Simulation summary

formula	symmetry	theory	average volume per atom [Å³ per atom]	experiment
tetragonal B₂NAs	P4̄m2, tetragonal	PBE	9.7	-
body-centered cubic Ba	-	PET-OMAD-S (machine-learned potential)	58.1	volume 62.50 Å³/atom (5 K, diffraction)